compound  space group  system  method  volume [Å³ per atom]  experiment
potassium niobium selenide (KNbSe₂)  P6₃/mmc  -  MACE-MPA-0 (machine-learned potential)  23.0  volume = 22.34 Å³/atom (diffraction)
palladium nickel boride (PdNi₃B₂)  Fmm2  +2% uniaxial deformation along [100]  DFT (PBEsol)  9.4  -